| crystal | symmetry | functional | atomic volume [Å3/atom] | observed |
|---|---|---|---|---|
| cesium hypophosphite | Pnma | r2SCAN | 18.5 | volume 18.31 Å³/atom (298 K, diffraction) |